First-principles data

2H-AlCuO2 (P6_3/mmc, hexagonal) was studied in LDA, where its density equals 5.268 g/cm³, its mean distance to the nearest neighbour equals 1.849 Å, its lattice constant a equals 2.825 Å, its lattice constant c equals 11.18 Å and its mean distance from the Al site to its 6 nearest neighbours equals 1.893 Å. Measurements on AlCuO2 (P63/mmc) find a = 2.858, c = 11.293 Å (diffraction). Measurements on AlCuO2 (rhombohedral, R-3m) find a density of 5.104 g/cm³ (X-ray). hexagonal LiSbZn (at 6 GPa) was studied in r2SCAN, where its volume equals 18.4 Å³/atom. As3Ca6P (R-3m, rhombohedral) was studied in LDA (remark: doubtful: it includes the strain energy of another functional's geometry), where its formation energy equals -0.95 eV/atom. CaS2SeZn2 (Imm2, orthorhombic) was studied in PBEsol (remark: doubtful), where its hole mass (harmonic mean over directions) equals 0.773 m_e. InLiO2 (I4_1/amd, tetragonal) (+3% biaxial strain in the (001) plane, other dimensions held) was studied in PBEsol, where its calculated band gap equals 1.79 eV. As measured, InLiO2 (I41/amd) has an optical gap of 4.0 eV (from a Tauc plot, at an unstated temperature, by diffuse reflectance, on a powder). BiCu4LiO4 (C2, monoclinic) (-1% biaxial strain in the (001) plane) was studied in MACE-MPA-0 (machine-learned potential), where its energy relative to the unstrained cell equals 0.492 meV/atom and its mean in-plane stress, positive in tension equals -0.565 GPa. Within WC, Ba2O6TiZr (P4/mmm, tetragonal) (+3% uniaxial strain along [001]) is found to have a calculated smallest direct gap of 1.970 eV. C2N2Ti3V (R3m, rhombohedral) (-1.5% biaxial strain in the (0001) plane) was studied in r2SCAN, where its volume equals 9.4 Å³/atom. CHfNTi (P4/mmm, tetragonal) (+1.5% biaxial strain in the (001) plane) was studied in PET-OMAD-S (machine-learned potential), where its energy relative to the unstrained cell equals 9.221 meV/atom and its mean in-plane stress, positive in tension equals 8.737 GPa. Ru2PtNi (P4mm) (+1.2% biaxial strain in the (001) plane) was studied in PBE, where its calculated band gap equals 0.00 eV. MgCd3Zn4O8 (P3m1) (-0.5% uniaxial strain along [0001]) was studied in PBE, where its mean transverse strain equals 0.185 %. Within PBE, GaAl2PAs2 (Imm2) is found to have a density of 3.725 g/cm³, a mean distance to the nearest neighbour of 2.418 Å, a lattice constant a of 4.003 Å, a lattice constant b of 12.00 Å, a lattice constant c of 5.653 Å and a mean distance from the Ga site to its 4 nearest neighbours of 2.450 Å. Within PET-OMAD-S (machine-learned potential), Ge4PtSe3Te2 (R3m, rhombohedral) is found to have a formation energy of -0.15 eV/atom. HfNbO8W2 (P2/m, monoclinic) was studied in r2SCAN, where its density of states within about 0.4 eV of the Fermi level equals 0.418 states/eV per atom. 10H-CSi (P3m1, trigonal) (+3.6% uniaxial strain along [1-100]) was studied in GFN1-xTB (tight binding), where its electron effective mass equals 0.62 m_e. As measured, unstrained CSi (α, wurtzite, P63mc) has an electron mass of 0.6 m_e. GeHfO4 (P-4m2, tetragonal) was studied in PBEsol, where its electron effective mass equals 0.25 m_e.